MgCuO2 (P4/nmm, No. 129) by rev-vdW-DF2 -> formation energy per atom -1.50 eV per atom
CoNi3Al4 (R-3m), +3% biaxial strain in the (0001) plane, other dimensions held by EAM (force field) -> strain energy 24.17 meV atom⁻¹, avg. in-plane stress (+ = tension) 10.61 GPa
sodium niobate (NaNbO3) (R3m, No. 160) by PBE0 -> calculated E_gap 4.52 eV [expt.: NaNbO3 (Pbcm): band gap = 3.26 eV]
ordered Na0.5Li0.5Si (C2/c, No. 15) by PBE -> formation energy per atom 0.24 eV per atom
ordered Zr0.25Ti0.75O2 (P2/m, No. 10), (010) biaxial strain, ε = -2% by rigid-ion Morse (force field) -> cell volume per atom 10.8 Å3/atom
CdS (P3m1), +3% biaxial strain in the (0001) plane by PBEsol -> cell volume per atom 25.6 Å3/atom [expt.: unstrained CdS (F-43m): volume = 24.81 Å³/atom (diffraction)]
NbMo2 (P-3m1, No. 164), (0001) plane strained biaxially by +3.6%, remaining dimensions unchanged by r2SCAN -> lowest zone-center optical phonon frequency (negative if imaginary) 177.9 cm-1
ordered CoGe0.25Si0.75 (Pm, No. 6) by PET-OMat-S (machine-learned potential) -> cell volume per atom 12.1 Å3/atom
Sc3BSn (Pm-3m), -2% uniaxial strain along [111] by PBEsol (remark: without LO-TO splitting) -> highest Γ-point phonon frequency 496 cm-1
MgGeO2 (P4/nmm, No. 129) by rev-vdW-DF2 -> calculated E_gap 1.50 eV
Ga3AsSb2 (Imm2, No. 44), uniaxial strain ε = -2.4% along [100] by PBE -> largest Ga–ligand distance in the first coordination shell 2.686 Å, mean transverse strain ε_trans 0.519 %
MgP2SnS6, ultrathin sheet, in-plane εxx = εyy = +0.8% by PBEsol -> calculated E_gap 1.79 eV
ordered Sn0.5Ge0.25Si0.25 (P3m1, No. 156), (0001) biaxial strain, ε = -0.75% by PBE -> cell volume per atom 28.5 Å3/atom
Pt2Ge (P63/mmc), at 1.5 GPa by optB86b-vdW -> electronic density of states near the Fermi level (within about 0.2 eV) 0.543 states/eV per atom
NbAs (I41md) by HSE03 (remark: doubtful: the step to a band edge, which was taken from another method's bands, may not hold here) -> calculated E_gap 0.00 eV [expt.: band gap = 0 eV (metallic, no gap)]
InAlPAs (Pmm2), -4.5% biaxial strain in the (001) plane by PBEsol -> largest P–ligand distance in the first coordination shell 2.513 Å, strain component in the direction normal to (001) 4.710 %